Calculated properties

DFT-r2SCAN predicts that the (001) surface of Ti6C2O in P42/mnm (9.2 Å film) has a surface formation energy of 3.27 J/m^2.

DFT-r2SCAN predicts that a neutral S vacancy (site 2 of 3) in Mo3S3Se2Te in P3m1 (36-atom cell, from the pure elements) (remark: doubtful: it includes the strain energy of another functional's geometry) has a defect formation energy of 3.35 eV.

DFT-r2SCAN predicts that Ti replacing Sb (6-fold site) in Sb4Te3 in R-3m, rhombohedral (1 in every 16 substituted) has an a-axis lattice constant of 4.293 angstrom, a lattice parameter c of 43.27 angstrom, an avg. dopant–NN distance (6 neighbors) of 2.887 angstrom and a per-atom volume change ΔV/V0 of -0.870 %.

DFT-PBEsol predicts that a neutral Cs vacancy defect in CsLiMgS2 in I-4m2, tetragonal (supercell of 25 atoms) (remark: doubtful: the moment doesn't fit the electron count, so bands are partly filled on this k-mesh) has a calculated maximum gap around the Fermi energy of 3.428 eV and a calculated energy gap between occupied and unoccupied states of 0.000 eV.

DFT-PBEsol predicts that Ba2HfZr2O8 in C2/m, monoclinic has a bulk modulus B0 of 111 GPa.

SevenNet-l3i5 (machine-learned potential) gives Mg replacing Zn in Y4Au3Zn in P4/mmm, tetragonal (1 in every 4 substituted) a substitution energy of 0.61 eV.

MS-PBEl predicts that neutral antisite Zr on the Ca sublattice in CaY2ZrP4 in P2/m, monoclinic (supercell of 32 atoms) has an electronic density of states near the Fermi level (within about 0.4 eV) of 0.171 states/eV per atom.

MS-B86bl gives Cd2HgTe3 in Imm2, orthorhombic a calculated smallest valence-to-conduction band gap at the same k-point of 0.279 eV.

MACE-MPA-0 (machine-learned potential) gives a neutral Sn vacancy defect (9-fold site) in Pd2Sn in P-62m, hexagonal (tin-rich, 27 atoms/cell) a defect formation energy of 2.14 eV.

SevenNet-l3i5 (machine-learned potential) predicts that a neutral C vacancy defect (next to 3 Al and 3 Ti) in Al4Ti2C5 in R-3m, rhombohedral (33 atoms per supercell, pure elements as reference) has a defect formation energy of 0.35 eV.

DFT-PBEsol predicts that MgCd2SSe2(100) surface in Cmc2_1, orthorhombic (d_slab = 12.6 Å) has an E_vac − E_VBM of 6.20 eV.

MVS gives Cd replacing Hf (6-fold site) in Hf3Si2 in P4/mbm, tetragonal (1 in every 18 substituted) an electronic density of states near the Fermi level (within about 0.4 eV) of 0.468 states/eV per atom.

DFT-r2SCAN gives HfRuSi(010) surface in Pnma, orthorhombic (d_slab = 6.1 Å) an electron work function of 4.45 eV.

DFT-PBEsol gives a neutral O vacancy defect (3-fold site) in FeB2O4 in C2/c, monoclinic (28 atoms per supercell, pure elements as reference) (remark: not the ground state) a defect formation energy of 6.40 eV.

DFT-r2SCAN predicts that Zr5RuCo4(110) surface in P4/mmm, tetragonal (d_slab = 9.0 Å) has a surface formation energy of 2.02 J/m^2.

DFT-PBEsol gives a neutral Si vacancy defect in V3SiC in Pnma, orthorhombic (supercell of 40 atoms) an electronic density of states near the Fermi level (within about 0.4 eV) of 0.676 states/eV per atom.

DFT-HSE06 predicts that PtPd2Al(101) surface in I4/mcm, tetragonal (d_slab = 4.4 Å) has an electron work function of 5.13 eV.

DFT-r2SCAN predicts that a neutral Se vacancy defect (site 1 of 3) in Sc6PtSe5 in C2/m, monoclinic (supercell of 36 atoms) has a mean outward relaxation of the nearest neighbours around the defect of -0.005 angstrom and a largest displacement of a host atom of 0.044 angstrom.

PET-OMat-S (machine-learned potential) gives VFe2Pt3 in P4/mmm a heat of formation of -0.35 eV atom⁻¹.

DFT-PBEsol predicts that a neutral Ba vacancy defect in Ba2CuWO6 in I4/mmm, tetragonal (supercell of 30 atoms) (remark: doubtful: the moment doesn't fit the electron count, so bands are partly filled on this k-mesh) has an electronic density of states near the Fermi level (within about 0.4 eV) of 0.455 states/eV per atom, a spin polarization P close to the Fermi level of -5.97 %, a net spin magnetisation per cell of 1.607 Bohr magnetons and a maximum local spin moment of 0.305 Bohr magnetons.

MACE-MPA-0 (machine-learned potential) gives Cl replacing N in AlN (1 in every 36 substituted) a substitution energy of 3.10 eV.

DFT (LDA) predicts that MoMn2Si in C2/m, monoclinic has an electronic density of states near the Fermi level (within about 0.4 eV) of 0.630 states/eV per atom.

DFT-PBEsol predicts that Nb5V(110) surface in C2/m, monoclinic (d_slab = 9.2 Å) has an electron work function of 3.72 eV.

HISS predicts that a neutral Ga vacancy defect (next to 1 Ga, 2 S and 1 Se) in a sheet of ordered GaSe0.5S0.5 (supercell of 32 atoms) (remark: doubtful) has an electron affinity of 6.15 eV.

DFT-HSE06 predicts that Sb replacing Al in Ti4AlN3 in P6_3/mmc, hexagonal (with 25% antimony) has a calculated energy gap between occupied and unoccupied states of 0.000 eV.

DFT-PBEsol predicts that Zr replacing vanadium in A15 V3Ir (1 in every 24 substituted) has a substitution energy of 0.75 eV.

TM predicts that TmSb in Fm-3m, cubic has an atomic volume of 28.9 Å3/atom. Experiment gives TmSb (Fm-3m) a volume of 28.14 Å³/atom (diffraction).

r2SCAN+D3(BJ) gives CuC2N3 in Cmcm, orthorhombic a heat of formation of 0.30 eV atom⁻¹.

DFT-HSE06 predicts that YPd2Sn in P6_3/mmc, hexagonal has an electronic density of states near the Fermi level (within about 0.4 eV) of 0.380 states/eV per atom.

DFT (LDA) predicts that CaZnGe(11-20) surface in P-6m2, hexagonal (d_slab = 4.2 Å) has an electronic density of states near the Fermi level (within about 0.2 eV) of 0.278 states/eV per atom.

DFT-HSE06 gives the (010) surface of Ag4SiSe4 in Cm (13.2 Å film) an electron affinity of 5.48 eV.

DFT-PBEsol predicts that the (100) surface of LiFeN in Pmn21 (5.7 Å film) has a mean nearest-neighbour (NN) spacing of 1.848 angstrom, a vertical distance between the film's topmost and bottommost nuclei of 4.778 angstrom and a shortest interatomic distance d_min of 1.779 angstrom.